Simulation summary

Within OFR2, a neutral Ti-on-Zr antisite (TiZr) (site 2 of 2) in Hf2Zr2TiS10 (Cm) (30-atom supercell, referenced to the pure elements) (remark: doubtful: it includes the strain energy of another functional's geometry) is found to have an E_f of 0.86 eV.

CaY2O4 (Fd-3m) was studied in r2SCANh, where its theoretical largest energy gap near the Fermi level equals 5.666 eV and its theoretical energy of the lowest unoccupied state relative to the highest occupied state equals 5.666 eV.

BaRa3F8 (Pm-3m) was studied in r2SCAN+D3(BJ), where its average high-frequency dielectric constant equals 2.299, its long-wavelength index of refraction (isotropic average) equals 1.516 and its linear birefringence (e-ray index minus o-ray index) equals 0.000.

Within r2SCAN+rVV10, the (001) surface of ScNiAl2 (Cmcm) (10.0 Å film) is found to have a surface energy of 2.26 J m⁻².

IrRhCo2Al4 (P4/mmm) was studied in DFT (PBEsol), where its enthalpy of formation equals -0.81 eV/atom.

In experiments on CdSe0.6Te0.4 (hexagonal, P63mc), the band gap is 1.55 eV (film, optical absorption). Within HISS, Cd5Se3Te2 (I-4m2) is found to have a theoretical energy band gap of 1.65 eV.

LaAu (Pnma) was studied in r2SCAN meta-GGA, where its electronic density of states near the Fermi level (within about 0.2 eV) equals 0.783 states/eV per atom.

BaVF6 (R-3) was studied in r2SCAN+SOC, where its maximum atom-resolved spin moment equals 0.960 μB and its maximum absolute local orbital moment equals 0.002 μB.

a (110)-oriented Nb5Mo4Al surface (P4/mmm) (4.6 Å thick film) was studied in r2SCAN meta-GGA, where its surface energy equals 2.51 J m⁻².

Measurements on MoSSe (Janus 1H monolayer, P3m1) find an optical gap of 1.75 eV (monolayer, 77 K, photoluminescence). An atomically thin sheet of MoSSe (R3m) (2-layer) was studied in r2SCAN+D3(BJ)+SOC, where its theoretical energy band gap equals 0.92 eV.

Within r2SCAN meta-GGA, Ba2AgCu (P21/m) is found to have an average volume per atom of 34.7 Å³ per atom.

A (11-20) thin film of In4NP3 (thickness ~10 Å, Sb replacing the outermost P atoms) was studied in DFT (PBEsol), where its average nearest-neighbor distance equals 2.409 Å, its separation of the outermost nuclei along the surface normal equals 9.553 Å and its nearest-neighbour separation between a substitutional atom and the host film equals 2.739 Å.

Within DFT (PBEsol), CuCd2InS4 (I-42m) is found to have an a of 5.633 Å, a length of lattice vector c of 11.41 Å, a mass per unit volume of 4.873 g cm⁻³, an average nearest-neighbor distance of 2.374 Å and an average distance d_avg from Cd to the 4 nearest atoms of 2.516 Å.

Within HSE06 hybrid DFT, a (010)-oriented Sr2FeTaO6 surface (P21/c) (8.4 Å thick film) (remark: not the ground state) is found to have a maximum atom-resolved spin moment of 4.187 μB.

Within DFT-LDA, WMoSe2Te2 (Cm) is found to have a CBM effective mass of 0.53 m_0.

Within HSE06 hybrid DFT, a (100)-oriented Hf2CN surface (P4/nmm) (6.4 Å thick film) (remark: doubtful: it includes the strain energy of another functional's geometry) is found to have a surface energy of 3.56 J m⁻².

NiPtSi4 (P4/mmm) was studied in r2SCAN meta-GGA, where its a equals 3.929 Å, its length of lattice vector c equals 5.646 Å, its mass per unit volume equals 6.975 g cm⁻³, its average nearest-neighbor distance equals 2.381 Å and its average distance d_avg from Si to the 10 nearest atoms equals 2.644 Å.

a (10-10)-oriented hexagonal GdPdAl surface (12.4 Å thick film) was studied in r2SCAN meta-GGA, where its vacuum work function equals 2.93 eV.

A neutral Sr interstitial in NaSrVF6 (P312) (27-atom cell) was studied in DFT (PBEsol), where its total spin moment per cell equals 8 μB and its maximum atom-resolved spin moment equals 2.088 μB.

Within r2SCAN+SOC, a substitutional Pt impurity at the Pd site (PtPd) (next to 4 Au and 8 Pd) in Pd5Au2Cu (I4/mmm) (site fraction 1/20) is found to have an electronic density of states near the Fermi level (within about 0.4 eV) of 0.949 states/eV per atom.

Within DFT (PBEsol), the (11-20) surface of LiLuSTe (P3m1) (12.2 Å film) is found to have a CBM depth below vacuum of 3.24 eV.

Within r2SCAN meta-GGA, Cs2AuSb (Cmcm) is found to have an a of 11.73 Å, a lattice parameter b of 7.990 Å and a length of lattice vector c of 7.285 Å.

Y2IrPdC (P4/mmm) was studied in SCAN, where its electronic density of states near the Fermi level (within about 0.4 eV) equals 0.388 states/eV per atom.

Within DFT (PBEsol), a substitutional Cd impurity at the In site (CdIn) (site 1 of 2) in InBP2 (P3m1) (site fraction 1/8) is found to have an electronic density of states near the Fermi level (within about 0.4 eV) of 0.181 states/eV per atom.